## YLaInSn in F-43m, #216
r²SCAN results
atomic volume: 29 Å³/atom

## beryllium oxide in I4/m, #87, biaxial ε_∥ = +1.5%, (001) plane
PBEsol results
atomic volume: 8 Å³/atom
experiment: unstrained BeO (P63mc): volume = 6.90 Å³/atom (diffraction)

## La4Se3O4 in Amm2, -0.8% biaxial strain in the (010) plane
LDA results
atomic volume: 20 Å³/atom
experiment: unstrained La4Se3O4 (Amm2): volume = 21.19 Å³/atom (diffraction)

## ordered SnS0.8Te0.2 in R-3m, #166
r2SCAN+rVV10 results
atomic volume: 26 Å³/atom

## CaMg2Sb2 in P-3m1, #164, biaxial ε_∥ = +3%, (0001) plane
PET-OMat-S (machine-learned potential) results
atomic volume: 30 Å³/atom
experiment: unstrained CaMg2Sb2 (P-3m1): volume = 28.51 Å³/atom (diffraction)

## Al6Ge5 in R-3c, #167
HSE06 results
atomic volume: 20 Å³/atom

## V2WMo in Fm-3m, at 1.5 GPa
LDA results
atomic volume: 14 Å³/atom

## CsSrBi in P4/nmm, #129
r2SCAN+rVV10 results
atomic volume: 49 Å³/atom

## hexagonal FeGe in P6/mmm
r²SCAN results
atomic volume: 15 Å³/atom
experiment: FeGe (P213): volume = 12.89 Å³/atom (diffraction)

## PdPt7Ge2 in Cm, #8
r2SCAN+rVV10 results
atomic volume: 16 Å³/atom

## distrontium cuprate in Immm, #71, +2% [001] uniaxial strain
HSE06 results
atomic volume: 15 Å³/atom
experiment: unstrained Sr2CuO3 (Immm): volume = 14.54 Å³/atom (diffraction)

## Hf2PdN in R3m, #160
OFR2 results
atomic volume: 15 Å³/atom

## HfOS in P4/nmm
SevenNet-0 (machine-learned potential) results
atomic volume: 14 Å³/atom

## YCuS2 in P3m1, #156
HSE06 results
atomic volume: 21 Å³/atom
experiment: YCuS2 (Pnma): volume = 21.06 Å³/atom (diffraction)

## MgSn4Se5 in R-3m, #166, biaxial ε_∥ = +1%, (0001) plane
r2SCAN+SOC results
atomic volume: 26 Å³/atom

## epsilon-bismuth oxide
PBEsol results
atomic volume: 18 Å³/atom
experiment: volume = 17.62 Å³/atom (293 K, diffraction)

## TaPt in P4/mmm, #123
HSE06 results
atomic volume: 16 Å³/atom

## calcium cyanamide in R-3m, #166
PET-OMAD-S (machine-learned potential) results
atomic volume: 14 Å³/atom
experiment: volume = 14.54 Å³/atom (diffraction)

## PbGe3Si in Imm2, #44
PBEsol results
atomic volume: 25 Å³/atom

## In5NP2As2 in R3m, -1.6% biaxial strain in the (0001) plane
GFN1-xTB (tight binding) results
atomic volume: 24 Å³/atom

## Li3BN2 in P42/mnm, at 5 GPa
SOGGA results
atomic volume: 9 Å³/atom
experiment: Li3BN2 (P42/mnm) at ambient pressure: volume = 9.45 Å³/atom (diffraction)

## NbCu in P4/mmm, #123
PBEsol results
atomic volume: 14 Å³/atom

## scandium oxide in Pbcn, #60
r²SCAN results
atomic volume: 11 Å³/atom
experiment: Sc2O3 (Ia-3): volume = 11.92 Å³/atom (diffraction)

## MoZr2TiN4 in Cmmm, #65
MACE-MPA-0 (machine-learned potential) results
atomic volume: 11 Å³/atom

## WRu2 in P-1
HSE06 results
atomic volume: 14 Å³/atom

## chalcopyrite cadmium germanium phosphide
HSEsol results
atomic volume: 22 Å³/atom
experiment: volume = 22.15 Å³/atom (diffraction)

## K2NiF4-type barium orthostannate, +2% [110] uniaxial strain
r²SCAN results
atomic volume: 17 Å³/atom
experiment: unstrained Ba2SnO4 (I4/mmm): volume = 16.17 Å³/atom (diffraction)

## wurtzite indium arsenide, -1.6% [0001] uniaxial strain
SCAN0 results
atomic volume: 27 Å³/atom
experiment: unstrained InAs (F-43m): volume = 27.79 Å³/atom (diffraction)

## TaWMo2N4 in P-3m1, #164, at p = 3 GPa
r2SCAN-L results
atomic volume: 10 Å³/atom

## NbPt4 in I4/m, #87
HSEsol+SOC results
atomic volume: 15 Å³/atom

## SnPb2S2I2 in C2/m, #12
HISS results
atomic volume: 35 Å³/atom

## TiNb2Si2 in P4/mbm, #127
PBEsol results
atomic volume: 15 Å³/atom